- hexagonal AlC4SnTa6 (P-6m2): LAK DOS within ~0.4 eV of EF 0.319 states/eV per atom
- orthorhombic ordered Sn0.4Ge0.3Si0.3 (Imm2), +0.75% uniaxial strain along [001]: PBE energy difference ΔE with respect to the unstrained lattice 0.298 meV atom⁻¹, uniaxial tensile stress (negative in compression) 0.489 GPa
- orthorhombic ordered Hf0.2Ti0.8N (Immm), at 16 GPa: PBE DOS within ~0.2 eV of EF 0.386 states/eV per atom
- cubic GeNi2Ru (Fm-3m): SevenNet-l3i5 (machine-learned potential) (remark: without LO-TO splitting) top zone-centre optical mode 166 1/cm
- orthorhombic CoSiTi (Pnma): PBEsol longest center-to-vertex distance in the Co coordination polyhedron 2.319 angstrom
- orthorhombic ClHOTi (Pmm2), +1.6% biaxial strain in the (001) plane: LDA (remark: doubtful) average volume per atom 11.4 Å³/atom
- hexagonal scandium monoselenide (P6_3mc): PET-MAD-S 1.6 (machine-learned potential) (remark: doubtful: it includes the strain energy of another functional's geometry) ΔEf -1.38 eV/atom
- rock-salt rubidium fluoride (Fm-3m): GW (G0W0@PBE) calculated direct gap Eg,dir 8.877 eV [experiment: band gap = 10.4 eV]
- Sc3BBi (Pm-3m): PBE (remark: doubtful: differences from other cells or methods may come from unequal k-meshes, smearings or other settings) bulk modulus 78 GPa
- orthorhombic Ca3PSb (Pmm2), -2.25% biaxial strain in the (010) plane: PBE average volume per atom 33.9 Å³/atom
- PdTa2Te5, ultrathin sheet: r²SCAN calculated VBM–CBM gap 0.00 eV
- hexagonal niobium phosphide (P-6m2): PET-MAD-S 1.6 (machine-learned potential) bulk modulus 169 GPa [experiment: NbP (I41md): bulk modulus = 207 GPa (synchrotron XRD in a diamond anvil cell)]
- B1 lead(II) sulfide: PBE Poisson's ratio (Hill) 0.260, aggregate compressional wave velocity VP 3.571 km/s, transverse elastic wave velocity in the polycrystal 2.034 km/s, θD from the mean sound velocity 224.3 K [experiment: Poisson's ratio = 0.27 (polycrystal, PECS sintered), longitudinal speed of sound = 3460 m/s (NaCl type), transverse speed of sound = 1.9 km/s (300 K, ultrasonic pulse-echo), Debye temperature = 225 K (NaCl type, calorimetric)]
- tetragonal ordered In0.5Sc0.5N (I-42d): PET-OMAD-S (machine-learned potential) C44 61.77 GPa, Poisson's ratio (Hill) 0.358, aggregate compressional wave velocity VP 6.058 km/s, transverse elastic wave velocity in the polycrystal 2.850 km/s, θD from the mean sound velocity 388.7 K
- GePb3SSe2Te, ultrathin sheet, +0.75% uniaxial strain along a shortest lattice vector: PBE calculated VBM–CBM gap 1.03 eV
- hexagonal AlSn (P-6m2): PBE calculated VBM–CBM gap 0.00 eV
- Cu2O (Pn-3m): PBE length of lattice vector a 4.309 angstrom, calculated density 5.941 g/cm^3, average nearest-neighbor distance 1.866 angstrom, minimum distance from O to its nearest neighbors 1.866 angstrom, longest center-to-vertex distance in the O coordination polyhedron 1.866 angstrom [experiment: a = 4.26 Å (cubic), density = 6.14 g/cm³ (298 K)]
- rhombohedral BiBrZn2 (R3m): LDA average volume per atom 29.0 Å³/atom
- cadmium chloride, ultrathin sheet: r²SCAN IP 8.37 eV
- tetragonal O8Ti3V (P-4m2), at 7.5 GPa: PBE volume change -4.165 %
- orthorhombic GeO8SiSn2 (Pmmm): PBEsol longest center-to-vertex distance in the Sn coordination polyhedron 2.056 angstrom
- orthorhombic V3Zn (Pmm2): PBEsol softest optical mode frequency at q = 0 (negative if unstable) -143.4 1/cm
- tetragonal CoTe2Zn (P-4m2): PBEsol (remark: doubtful: the gap is so narrow that the bands may be crossed or inverted) calculated VBM–CBM gap 0.03 eV
- anti-CdI2-type Ti2O (P-3m1), +0.5% biaxial strain in the (0001) plane: GFN1-xTB (tight binding) DOS within ~0.2 eV of EF 2.056 states/eV per atom, average Fermi velocity 0.816 10⁵ m/s, energy difference ΔE with respect to the unstrained lattice 0.636 meV atom⁻¹, ⟨σ∥⟩ (tension positive) 1.263 GPa
- monoclinic Bi2Na2S3Te (Cm), +1.6% uniaxial strain along [100]: PBE calculated VBM–CBM gap 1.14 eV
- orthorhombic Co2PtRuSi8 (Pmm2): PBE ΔEf -0.41 eV/atom
- ordered GaSe0.5S0.5, ultrathin sheet: HSE03 (remark: doubtful) EA 3.61 eV
- orthorhombic Ge2O8SiW (Immm), +1.2% biaxial strain in the (001) plane: PBE length of lattice vector a 6.039 angstrom, b-axis length 6.353 angstrom, cell parameter along the c axis 6.343 angstrom, calculated density 6.622 g/cm^3, average nearest-neighbor distance 1.885 angstrom, minimum distance from O to its nearest neighbors 1.822 angstrom
- cubic HgY (Fm-3m): PBEsol DOS within ~0.2 eV of EF 1.266 states/eV per atom, average Fermi velocity 3.901 10⁵ m/s, energy per atom referenced to the CsCl-type structure 269.5 meV atom⁻¹
- Cu2ClI (P3m1): PBEsol average volume per atom 22.4 Å³/atom
- tetragonal tantalum trialuminide (P4/mmm): WC DOS within ~0.2 eV of EF 0.413 states/eV per atom, average Fermi velocity 5.903 10⁵ m/s
- orthorhombic PbSSe4 (Pmn2_1): rev-vdW-DF2 calculated density 5.869 g/cm^3, average nearest-neighbor distance 2.401 angstrom, length of lattice vector a 6.970 angstrom, b-axis length 6.107 angstrom, cell parameter along the c axis 7.380 angstrom, average Pb-site bond length (5 nearest neighbors) 3.150 angstrom